First-principles data

## Sn$_{3}$SSe$_{5}$ [#156]
DFT-HSE06 results
calculated bandgap energy: 1.1 eV
observed: Sn3SSe5 (alloy, P-3m1): optical gap = 1.41 eV (300 K, piezoreflectance)